As measured, RbI (Fm-3m) has a volume of 49.47 Å³/atom (diffraction). RPBE predicts that B2 RbI has a V/N of 50.7 A^3/atom.
GGA-PBEsol gives Pb2TiSnO6 [Fm-3m, No. 225] a m_h* (harmonic average over directions) of 0.529 mₑ.
PBE+D3(BJ) predicts that LiAuSe [P6_3/mmc, No. 194] (on the lattice of LiAuTe) (remark: doubtful: it relaxed to a cell whose proportions differ from the given one's by over 8%) has a wavenumber of the lowest-lying optical phonon at the Brillouin zone centre (negative if imaginary) of -132.1 cm-1.
GGA-PBE predicts that Ni2In-type Mn2Sn (+0.5% uniaxial strain along [1-100]) has a theoretical electronic band gap of 0.00 eV.
GGA-PBEsol gives ZrP [Fm-3m] (remark: without LO-TO splitting) a highest phonon wavenumber at q = 0 (without LO–TO splitting) of 334 cm-1.
DFT-LDA predicts that a two-dimensional structure of MnFeSSe (+2.4% uniaxial strain in its plane, at right angles to a shortest lattice vector) (remark: doubtful) has a mean density of states in a window of roughly ±0.2 eV centred on E_F of 0.716 states/eV per atom, a spin polarization ratio near the Fermi energy of -27.98 % and a maximum local spin moment of 2.205 μB.
r²SCAN gives Be3CoO4 [I-42m, No. 121] a net spin moment of 0.38 μ_B/atom.
GFN1-xTB (tight binding) predicts that zinc blende AlP (+2.4% biaxial strain in the (110) plane, other dimensions held) has an elastic strain energy of 12.03 meV atom⁻¹ and an average in-plane stress (tensile positive) of 3.562 GPa.
WC gives ordered Ta0.5Nb0.5C [P-6m2, No. 187] (-0.75% biaxial strain in the (0001) plane) a V/N of 11.2 A^3/atom.
GGA-PBEsol predicts that Ni2Al5 [I4/mmm, No. 139] (+1.2% uniaxial strain along [110]) has a mean density of states in a window of roughly ±0.2 eV centred on E_F of 0.323 states/eV per atom.
GGA-PBE predicts that Co2CuIn [P3m1] has a V/N of 14.3 A^3/atom.
PET-MAD-S 1.6 (machine-learned potential) gives Ta2CuAl [Pmmm, No. 47] a heat of formation of -0.07 eV/atom.
GGA-PBEsol gives MnVAsP [P3m1, No. 156] (at 1.5 GPa) a mean density of states in a window of roughly ±0.2 eV centred on E_F of 0.698 states/eV per atom, a mean carrier speed at the Fermi energy of 2.281 10⁵ m/s, a spin polarization ratio near the Fermi energy of 1.17 % and a maximum local spin moment of 1.778 μB.
Measurements on Si0.5Ge0.5 (alloy, amorphous) find an optical gap of 1.43 eV (film, hydrogenated a-Si,Ge:H, about 50 at.% Ge, magnetron sputtered, Tauc plot). GW (G0W0 from PBE) gives ordered Si0.5Ge0.5 [P3m1, No. 156] (+1.6% biaxial strain in the (0001) plane) a theoretical electronic band gap of 0.66 eV.
When Ag3Sn (Pmmn) at ambient pressure is measured, the volume is 18.49 Å³/atom (diffraction). PBE+D3 gives Ag3Sn [P-6m2, No. 187] (at 7.5 GPa) a V/N of 17.9 A^3/atom.
GGA-PBE predicts that Ta3Mo2C5 [Immm, No. 71] has a mean density of states in a window of roughly ±0.2 eV centred on E_F of 0.457 states/eV per atom, a Voigt–Reuss–Hill shear modulus of 194.3 GPa and a Young's modulus E in the Hill approximation of 486.3 GPa.